DFT results

Q: What does HSE06 give for ScSiO [R-3m]?
A: The computed smallest direct gap is 1.513 eV, the hole mass (harmonic mean over directions) is 0.801 m_e, the shear modulus (Hill average) is 73.89 GPa, the Young's modulus (Hill average) is 185.0 GPa, the elastic constant C11 is 230.5 GPa and the elastic constant C12 is 85.39 GPa.

Q: What does PBEsol give for Co2Ni2Cu3 [Imm2] (uniaxially strained by -1% along [001])?
A: The net magnetic moment is 0.6 μB per atom.

Task: estimate the PBEsol result for K2CdZnF6 [Fm-3m].
Answer: bulk modulus 72 GPa

Task: estimate the PBEsol result for CaTaO2 [C2/m] (remark: doubtful: it relaxed to a cell whose proportions differ from the given one's by over 8%).
Answer: formation energy -2.2 eV per atom

Task: estimate the r2SCAN result for NbRu5Al4 [P4/mmm] (at 6 GPa).
Answer: lattice constant a 3.019 Å, lattice constant c 14.82 Å, density 8.682 g/cm³, mean distance to the nearest neighbour 2.584 Å, shortest distance from Al to its first shell of neighbours 2.544 Å and longest distance from Al to its first shell of neighbours 3.101 Å

Q: What does HSEsol give for TaO2 (tantalum(IV) oxide) [I41/a]?
A: The computed band gap is 1.3 eV.
Experimentally, TaO2 (P42/mnm) has a band gap of 0.3 eV (film, spectroscopic ellipsometry).

Q: What does r2SCAN give for Ca2BiI [P4/mmm] (P2/m chemical order, 67% hetero-pairs)?
A: The volume is 34 Å³ per atom.

Task: estimate the LDA result for Ag6BiPO8 [R3].
Answer: computed band gap 0.0 eV